Cd₂Cu₃Co₃N₂ in P-4m2, tetragonal, +1.6% biaxial strain parallel to (001) | DFT (PBE) | total magnetic moment per atom 0.2 μB per atom
AgW in Cmmm, orthorhombic | DFT (PBEsol) | density of electronic states g(E) within roughly 0.2 eV on either side of the Fermi level 0.666 states/eV per atom | mean magnitude of the group velocity on the Fermi surface 5.762 10⁵ m/s
NdS in Fm-3m | r2SCAN meta-GGA | total magnetic moment per atom 1.8 μB per atom
Cd₃S₂Te in P3m1, trigonal | DFT-LDA (remark: doubtful) | polycrystalline shear modulus in the Voigt-Reuss-Hill approximation 13.57 GPa | Hill-averaged Young's modulus 37.75 GPa | single-crystal elastic constant C11 78.91 GPa | single-crystal elastic constant C12 52.34 GPa | single-crystal elastic constant C13 41.46 GPa | single-crystal elastic constant C33 93.68 GPa
MgZnTe2 in R3m | PET-OMAD-S (machine-learned potential) | volume 31 Å³ per atom
anti-Ruddlesden-Popper Ba4Sb2O in I4/mmm, +3% uniaxial strain along [110] | PBE0@PBE | calculated band gap 1.9 eV
Cd2SSe in P3m1, +1.5% biaxial strain in the (0001) plane | DFT (PBEsol) | energy relative to the unstrained structure 3.072 meV/atom
NbBiLi₂O₆ in R3, rhombohedral | PBE+U | electron effective mass 0.76 m₀
Pd₂SrGe₂ in I4/mmm, tetragonal, pressure: 8 GPa | r2SCAN meta-GGA | density of electronic states g(E) within roughly 0.2 eV on either side of the Fermi level 0.540 states/eV per atom
Ni₃TeO₆ in R3, rhombohedral | DFT (PBEsol) | volume 10 Å³ per atom; vs observed: volume 10.37 Å³/atom (292 K, diffraction)
NiCo₅Ti₄ in P4/mmm, tetragonal, +2.4% axial strain in the [100] direction | DFT (PBE) (remark: doubtful: the run may have ended in a false, metastable or unconverged electronic or spin state) | density of electronic states g(E) within roughly 0.2 eV on either side of the Fermi level 1.206 states/eV per atom | electron spin polarization in an energy window around E_F 19.83 % | maximum local spin moment 0.802 μB | energy relative to the unstrained structure 5.400 meV/atom | stress along the uniaxial loading direction (positive for tension) 0.767 GPa
Ru6Ir in P-3m1, at 1.5 GPa | DFT (PBEsol) | volume 13 Å³ per atom
In3Ga3Al2P8 in P3m1 | DFT (PBE) | electron effective mass 0.12 m₀
γ-P₃N₅, +1.2% biaxial strain parallel to (001) | DFT (PBEsol) | static k value 10; vs observed: P3N5 (amorphous): static permittivity 4.4 (film, 298 K, plasma-deposited, independent of frequency)
TiZr₂HfN₄ in C2, monoclinic | SevenNet-l3i5 (machine-learned potential) | compression modulus 260 GPa
VZrHfTe₆ in P3m1, trigonal | DFT-LDA | density of electronic states g(E) within roughly 0.2 eV on either side of the Fermi level 0.500 states/eV per atom | electron spin polarization in an energy window around E_F 35.57 % | maximum local spin moment 1.175 μB
vacancy-ordered double perovskite SnRb₂Cl₆, -3% axial strain in the [110] direction | r2SCAN meta-GGA (remark: doubtful) | directionally averaged hole effective mass (harmonic mean) 1.453 m₀
Tl3AsS3 in R3m, +1% biaxial strain in the (11-20) plane | DFT (PBEsol) (remark: without LO-TO splitting) | maximum zone-center phonon frequency (no LO-TO splitting) 343 cm^-1; vs observed: unstrained Tl3AsS3 (R3m): highest zone-centre phonon 357 cm⁻¹ (powder, 77 K, infrared absorption)
CuO in P4₂/mmc, tetragonal, +0.75% biaxial strain parallel to (001) | DFT (PBE) | density of electronic states g(E) within roughly 0.2 eV on either side of the Fermi level 0.558 states/eV per atom | mean magnitude of the group velocity on the Fermi surface 2.957 10⁵ m/s | energy relative to the unstrained structure 0.812 meV/atom | average of the two in-plane principal stresses (tension taken as positive) 1.413 GPa
HfTaCN in P3m1, trigonal | DFT (PBEsol) | min. optical phonon freq. at Γ (imag. as negative) 90.23 cm^-1
cubic LaAlO3 in Pm-3m | HSE06@PBE | calculated E_g^dir 5.313 eV; vs observed: LaAlO3 (R-3c): band gap 5.6 eV (single crystal, optical measurement)
PbLi₂O₂ in C2/c, monoclinic | DFT (PBE) | min. optical phonon freq. at Γ (imag. as negative) -234.9 cm^-1 | direction-averaged optical dielectric constant 4.827 | n_∞ (orientational average) 2.197
NbWSrCsO₆ in F-43m, cubic | SevenNet-l3i5 (machine-learned potential) | min. optical phonon freq. at Γ (imag. as negative) 36.69 cm^-1
cubic GaP | GW (G₀W₀@PBE) | calculated band gap 2.3 eV; vs observed: band gap 2.26 eV (zinc blende, indirect)
CrZrHf₂C₄ in C2/m, monoclinic | vdW-DF-C09 | total magnetic moment per atom 0.2 μB per atom
AsGaSe₂Te in R3m, rhombohedral | optB88-vdW | formation energy per atom -0.2 eV per atom
Gd₃LaS₆ in P3m1, trigonal | r2SCAN+rVV10 | directionally averaged hole effective mass (harmonic mean) 0.432 m₀ | maximum local spin moment 6.962 μB
B1 LaN, +3% biaxial strain parallel to (001) | MACE-MPA-0 (machine-learned potential) | volume 19 Å³ per atom; vs observed: unstrained LaN (Fm-3m): volume 18.30 Å³/atom (diffraction)
AlPt in R-3m, rhombohedral | MEAM (force field) | total-energy difference E − E_P213 32.01 meV/atom
Pd₂FeMn in I-4m2, tetragonal | PET-OMat-S (machine-learned potential) (remark: not the ground state) | compression modulus 120 GPa
ZrGeO₄ in Cmmm, orthorhombic | DFT (PBE) | volume 11 Å³ per atom; vs observed: ZrGeO4 (I41/a): volume 10.41 Å³/atom (diffraction)
Hg2As3I in C2/c | HSE06@PBE | calculated E_g^dir 1.270 eV